Formula	Space group	Case	measured	Method	Remark	Result
BaAl2Te4	I422	-	-	rev-vdW-DF2	-	calculated band gap 1.7 eV
Al4AsBi3	P-43m	-	-	PBEsol	without LO-TO splitting	top zone-centre optical mode 326 cm-1
Ti3ReNi2	P4/mmm	+3% uniaxial strain along [100], other dimensions held	-	PBEsol	without LO-TO splitting	top zone-centre optical mode 301 cm-1
PbSi3Ge4	R3m	-	-	rev-vdW-DF2	-	near-Fermi-level density of states (DOS, window half-width ≈ 0.2 eV) 0.139 states/eV per atom
In4P3As	R3m	-	-	GFN1-xTB (tight binding)	-	volume 27 Å^3/atom
Ta3W2Ru	P4/mmm	-	-	PBEsol	without LO-TO splitting	top zone-centre optical mode 218 cm-1
NbSn3S2Se6	P3m1	-	-	rVV10	doubtful: it relaxed to a cell whose proportions differ from the given one's by over 8%	formation energy from the elements -0.3 eV/atom
Ta2CTe2	R-3m	-	-	LDA	-	formation energy from the elements -0.5 eV/atom
Ga3AlNAs3	Amm2	-	-	r²SCAN	-	a 3.823 Å; lattice parameter b 7.641 Å; lattice parameter c 10.78 Å; crystal density 5.009 g/cm3; mean NN distance 2.216 Å
V3Mo	P4/mmm	-	-	HSE06	-	volume 14 Å^3/atom
V2MoRe	F-43m	-	-	mBEEF	-	volume 14 Å^3/atom
CdZn3S3Te	P3m1	-0.75% uniaxial deformation along [1-100]	-	r²SCAN	-	lowest q = 0 optical phonon frequency ν_opt (minus sign if imaginary) 39.25 cm-1
Ni5Pb	Cmmm	-	-	PBEsol	-	lowest q = 0 optical phonon frequency ν_opt (minus sign if imaginary) 107.6 cm-1
RuSn2	I4/mcm	biaxially strained by -1.6% in the (100) plane	-	r2SCAN-L	-	near-Fermi-level density of states (DOS, window half-width ≈ 0.2 eV) 0.649 states/eV per atom
Al4Si	I4/m	-	-	r²SCAN	-	ρ0λ along c 5.288 10⁻¹⁶ Ω m²
Zr2N	Pnnm	-	-	HSE06	-	near-Fermi-level density of states (DOS, window half-width ≈ 0.4 eV) 0.354 states/eV per atom
Ti2HfZn	I4/mmm	-	-	PBEsol	-	stiffness matrix element C13 75.68 GPa; stiffness matrix element C33 175.7 GPa; stiffness matrix element C44 56.52 GPa; ħω_p (directional average) 2.584 eV; unscreened plasma energy in the basal plane 2.618 eV; bare c-axis plasma frequency ωp,c 2.514 eV
SrCuH4	I4/mcm	-	-	SevenNet-l3i5 (machine-learned potential)	without LO-TO splitting	top zone-centre optical mode 1734 cm-1
Fe3RuPt4	I4/mmm	-	-	PBEsol	not the ground state	crystal density 15.93 g/cm3; mean NN distance 2.678 Å; a 5.356 Å; lattice parameter c 7.621 Å; average distance from Fe to its 12 nearest neighbors 2.684 Å; average distance from Ru to its 12 nearest neighbors 2.684 Å
Cr3CoSn2	P4mm	-	-	LDA	-	near-Fermi-level density of states (DOS, window half-width ≈ 0.4 eV) 1.245 states/eV per atom; largest on-site spin moment 0.000 μB
wurtzite CdO	P63mc	+1.5% biaxial strain in the (10-10) plane	unstrained CdO (rocksalt, Fm-3m): highest zone-centre phonon 262 cm⁻¹ (infrared measurements)	r²SCAN	without LO-TO splitting	top zone-centre optical mode 442 cm-1
ScRu2P2	I4/mmm	-	-	PBEsol	-	near-Fermi-level density of states (DOS, window half-width ≈ 0.2 eV) 0.391 states/eV per atom; GH 99.05 GPa; Young's modulus E in the Hill approximation 255.6 GPa; stiffness matrix element C11 353.1 GPa; stiffness matrix element C12 145.3 GPa; stiffness matrix element C13 122.2 GPa
Ag2CdSnS4	Pm	-	-	HSE12s	-	calculated band gap 0.5 eV
HgMg3Se3Te	P3m1	+2.4% equibiaxial strain in (11-20), other strain components zero	-	PET-OMat-S+D3(BJ) (machine-learned potential)	-	lowest q = 0 optical phonon frequency ν_opt (minus sign if imaginary) 24.83 cm-1
Mg3Pd6Ag2Au	C2/m	biaxially strained by +1.6% in the (001) plane	-	r²SCAN	-	lowest q = 0 optical phonon frequency ν_opt (minus sign if imaginary) 51.91 cm-1
Nb6WAl	Cmmm	-	-	PET-MAD-S 1.6 (machine-learned potential)	-	volume 18 Å^3/atom
Pb3Si5Ge8	R3m	-	-	r²SCAN	doubtful; metallic, and in good metals electrons carry most of the heat; the lattice part leaves out scattering by electrons, so may be too high	lattice thermal conductivity parallel to c (300 K) 5.304 W m-1 K-1
ScGaAlN3	I4mm	-	-	PET-OMat-S (machine-learned potential)	without LO-TO splitting	top zone-centre optical mode 699 cm-1
MgO2	Pa-3	-	-	PBEsol	-	lowest q = 0 optical phonon frequency ν_opt (minus sign if imaginary) 217.3 cm-1; mean high-frequency relative permittivity 3.020; static refractive index n(0) averaged over directions 1.738; ne − no 0.000
InAl3	C2/m	-	-	r²SCAN	-	calculated band gap 0.0 eV
Rh2CuV	Fm-3m	-	-	PBEsol+SOC	doubtful: the average over energy may be far from the value at the Fermi level itself, and can even change the other way	near-Fermi-level density of states (DOS, window half-width ≈ 0.2 eV) 0.460 states/eV per atom
LiPd2Sn	Fm-3m	on the lattice of ZrPd2Sn	-	HSE06	-	near-Fermi-level density of states (DOS, window half-width ≈ 0.2 eV) 0.358 states/eV per atom; mean Fermi velocity ⟨vF⟩ 10.02 10⁵ m/s